Computed values

hexagonal MnNi5 (P-62m) / PET-OMat-S (machine-learned potential) / atomic volume: 11.1 A^3/atom
tetragonal LaRhGa4SiGe (P4mm) / PET-OMat-S (machine-learned potential) / atomic volume: 19.2 A^3/atom
monoclinic Tl2HfSe3 (P21/m) / r2SCAN meta-GGA / atomic volume: 28.7 A^3/atom [experiment: volume = 27.78 Å³/atom (296 K, diffraction)]
cubic ZrMnRhGe (F-43m) / DFT (PBEsol) / atomic volume: 14.3 A^3/atom
tetragonal ZrGeO4 (I41/amd) / MACE-MPA-0+D3(BJ) (machine-learned potential) / atomic volume: 12.0 A^3/atom [experiment: ZrGeO4 (I41/a): volume = 10.41 Å³/atom (diffraction)]
orthorhombic Ba5RhAu2 (Pbam) / DFT (PBEsol) / atomic volume: 35.0 A^3/atom
hexagonal Ta3NbCr3 (P-6m2) / HSE06 hybrid DFT / atomic volume: 15.3 A^3/atom
monoclinic La2Ru2Ga2C (C2/m) / r2SCAN meta-GGA / atomic volume: 20.0 A^3/atom
fcc Zr / r2SCAN meta-GGA / atomic volume: 23.3 A^3/atom [experiment: Zr (Im-3m): volume = 23.72 Å³/atom (diffraction)]
InGa3Al4N2P6 (Cm) / DFT (PBEsol) / atomic volume: 18.7 A^3/atom
tetragonal Cs2MoOCl5 (I4mm) / DFT (PBEsol) / atomic volume: 29.1 A^3/atom
Ta2TiNb3Pt2 (C2) / MS2 / atomic volume: 16.9 A^3/atom
orthorhombic Mn5Fe (Cmmm) / MACE-MPA-0 (machine-learned potential) / atomic volume: 11.0 A^3/atom
AgHg2GaSe4 (Ama2) / r2SCAN meta-GGA / atomic volume: 27.2 A^3/atom
wurtzite-stannite Ag2ZnSiS4 / DFT (PBEsol) / atomic volume: 20.1 A^3/atom
rhombohedral Ta2WMoO11 (R3m) / r2SCAN+rVV10 / atomic volume: 15.3 A^3/atom
Y2MnSe2S2 (Imma) / DFT (PBEsol) / atomic volume: 24.8 A^3/atom
hexagonal La6AuIn2 (P-62m) / DFT (PBEsol) / atomic volume: 30.1 A^3/atom
rhombohedral Ag3AuIn4O8 (R-3m) / r2SCAN meta-GGA / atomic volume: 14.8 A^3/atom
orthorhombic La3Y2Sc4Ga6 (F222) / r2SCAN meta-GGA / atomic volume: 25.3 A^3/atom
cubic WSTe (F-43m) / PET-OMAD-S (machine-learned potential) / atomic volume: 21.8 A^3/atom
hexagonal MgNi2Te3 (P6322) / r2SCAN meta-GGA / atomic volume: 20.9 A^3/atom
Y2ZrC3 (C2/m) / r2SCAN meta-GGA / atomic volume: 15.2 A^3/atom
K2HgSeTe (P21/m) / DFT (PBEsol) / atomic volume: 36.8 A^3/atom
Gd2Pd6In (P-3m1) / r2SCAN meta-GGA / atomic volume: 19.0 A^3/atom
tetragonal HfTe (P4/nmm) / BEEF-vdW / atomic volume: 26.0 A^3/atom
monoclinic Na2ThAg2Se4 (C2/m) / SevenNet-0 (machine-learned potential) / atomic volume: 25.8 A^3/atom
LaFeSi2 (Cmcm) / DFT (PBEsol) / atomic volume: 17.5 A^3/atom
Sr3CaSn2O8 (Amm2) / rigid-ion Morse (force field) / atomic volume: 14.7 A^3/atom
monoclinic AgAuN2O6 (P2) / r2SCAN meta-GGA / atomic volume: 13.4 A^3/atom
monoclinic CaAg3Ga3 (P21/m) / DFT (PBEsol) / atomic volume: 18.3 A^3/atom
hexagonal Ir3Ni (P-6m2) / DFT (PBEsol) / atomic volume: 13.3 A^3/atom